Calculated properties

Compound & Symmetry & Case & lab value & Method & Remark & Result \\
\hline
W$_4$Se$_5$Te$_3$ & P3m1 & - & - & PBE+D3(BJ) & - & CBM effective mass 0.54 mₑ \\
ScSi2TaO8 & I-4m2 & - & - & PBEsol & - & calculated bandgap 3.66 eV \\
SrTi$_2$ZrO$_6$ & P4/mmm & under an applied pressure of 4 GPa & - & PBEsol & - & atomic volume 11.2 Å^3/atom \\
Zn$_2$SSe & P3m1 & +3% (0001) biaxial strain & - & Stillinger-Weber (force field) & - & strain-induced change in total energy 15.70 meV atom⁻¹; average in-plane normal stress (+ tensile, − compressive) 3.893 GPa \\
LiNbO3-type MgTiO$_3$ & R3c & - & MgTiO3 (R-3): volume = 10.25 Å³/atom (diffraction) & r2SCAN & - & atomic volume 10.2 Å^3/atom \\
FeCoB$_2$ & P2$_1$/m & - & - & MACE-MPA-0 (machine-learned potential) & - & formation energy per atom -0.37 eV per atom \\
Al3P2As & Imm2 & - & - & PBEsol & doubtful & CBM effective mass 0.31 mₑ \\
CoAl2 & P-3m1 & spins ferromagnetic & - & LDA & - & transverse elastic wave velocity in the polycrystal 3.616 km/s; elastic-constant Debye temperature T$_D$ 510.6 K \\
LuSiGeNbO8 & I-4m2 & at 8 GPa & - & r2SCAN & - & atomic volume 10.9 Å^3/atom \\
Ge$_3$Si$_7$ & R3m & - & - & PBE & - & lattice parameter along the a axis 3.930 Å; c-axis lattice parameter 48.10 Å; calculated density 3.209 g/cm³; mean distance to the closest neighbouring atom 2.390 Å; shortest Si–neighbor distance in the first coordination shell 2.368 Å; d$_{max}$ from Si to its first coordination shell 2.428 Å \\
InPS$_4$ & I-4 & under uniaxial strain of +1% in the [100] direction & - & PBE & - & ε$_s$ 9.0 \\
Ta$_2$VN$_3$ & Immm & - & - & revPBE & - & density of states N(E) averaged over approximately E$_F$ ± 0.2 eV 0.503 states/eV per atom; spin polarization near E$_F$ 24.96 %; largest local spin magnetic moment μ$_{spin}$ 1.403 μ_B \\
AgI & Fm-3m & - & AgI (phase not stated): band gap = 2.7 eV (298 K) & MS2 & - & calculated bandgap 0.79 eV \\
SnC7 & R3 & - & - & GFN1-xTB (tight binding) & without LO-TO splitting & highest phonon wavenumber at q = 0 (without LO–TO splitting) 1140 cm-1 \\
MoCrSi$_2$ & P2$_1$ & +1.6% biaxial (100) strain at constant perpendicular cell length & - & r2SCAN & - & mean distance to the closest neighbouring atom 2.384 Å; shortest Cr–neighbor distance in the first coordination shell 2.339 Å; d$_{max}$ from Cr to its first coordination shell 2.979 Å \\
TaWMoS$_6$ & P3m1 & -1.5% (0001) biaxial strain & - & r2SCAN & - & density of states N(E) averaged over approximately E$_F$ ± 0.2 eV 0.250 states/eV per atom \\
Hg$_2$SSe & P3m1 & - & - & PET-OMAD-S (machine-learned potential) & without LO-TO splitting & highest phonon wavenumber at q = 0 (without LO–TO splitting) 242 cm-1 \\
CrMoN$_2$ & R-3m & - & - & PBEsol & not the ground state & atomic volume 9.2 Å^3/atom \\
TaMoSe$_4$ & P-6m2 & - & - & LDA & - & density of states N(E) averaged over approximately E$_F$ ± 0.2 eV 0.438 states/eV per atom \\
PtNiGeSi & Pm & +2% biaxial (100) strain at constant perpendicular cell length & - & PBEsol & - & calculated bandgap 0.00 eV \\
BiSbO$_4$ & P2$_1$/c & -1.5% (001) biaxial strain & - & SevenNet-l3i5+D3(BJ) (machine-learned potential) & - & strain-induced change in total energy 2.349 meV atom⁻¹; average in-plane normal stress (+ tensile, − compressive) -1.549 GPa \\
HfZr$_3$Si$_4$Se$_4$ & I4mm & - & - & MACE-MPA-0 (machine-learned potential) & doubtful: it relaxed to a cell whose proportions differ from the given one's by over 8% & minimum optical phonon frequency ω$_{min}$ at the Γ point (imaginary modes negative) 99.77 cm-1 \\
Sn$_2$CGe & R3m & - & - & PBE & - & density of states N(E) averaged over approximately E$_F$ ± 0.2 eV 0.190 states/eV per atom; mean carrier speed at the Fermi energy 4.500 10⁵ m/s \\
GaAlBN$_3$ & P3m1 & under an applied pressure of 3 GPa & - & LDA & - & calculated bandgap 3.33 eV \\